Simulation summary

| Formula | Symmetry | Functional | Remark | Highest zone-center phonon frequency [cm⁻¹] | lab value |
|---|---|---|---|---|---|
| tetragonal KNaMoO<sub>2</sub>F<sub>4</sub> | P4/nmm | r2SCAN meta-GGA | has imaginary modes; without LO-TO splitting | 926 | KNaMoO2F4 (alloy, P4/nmm): highest zone-centre phonon 969 cm⁻¹ (ATR infrared spectroscopy) |
| Ba3SrIrO6 | R-3c | r2SCAN meta-GGA | without LO-TO splitting | 558 | - |